{"compound": "TaW5", "space_group": "P-1", "method": "SevenNet-0 (machine-learned potential)", "volume [Å³ per atom]": 16.4}
{"compound": "RbLiO", "space_group": "P4/nmm, No. 129", "method": "TPSS", "remark": "doubtful: it relaxed to a cell whose proportions differ from the given one's by over 8%", "volume [Å³ per atom]": 20.2, "experiment": "RbLiO (Pnma): volume 17.11 Å³/atom (diffraction)"}
{"compound": "RbLaSTe", "space_group": "R3m, No. 160", "method": "DFT-PBEsol", "volume [Å³ per atom]": 34.2}
{"compound": "LaAg₂SnGe", "space_group": "I4mm, No. 107", "method": "AM05", "volume [Å³ per atom]": 21.9}
{"compound": "Ta₃CuAl₂", "space_group": "P2/m, No. 10", "method": "DFT (r2SCAN)", "volume [Å³ per atom]": 16.0}
{"compound": "MgPt₂Zn₃", "space_group": "P6/mmm, No. 191", "method": "r²SCAN+rVV10", "volume [Å³ per atom]": 16.0}
{"compound": "CaMgSe₂", "space_group": "P4/mmm, No. 123", "system": "biaxial ε_∥ = -0.5%, (100) plane", "method": "DFT-PBEsol", "volume [Å³ per atom]": 22.7}
{"compound": "CaPd₂As₂P₂", "space_group": "Immm, No. 71", "method": "BEEF-vdW", "volume [Å³ per atom]": 21.7}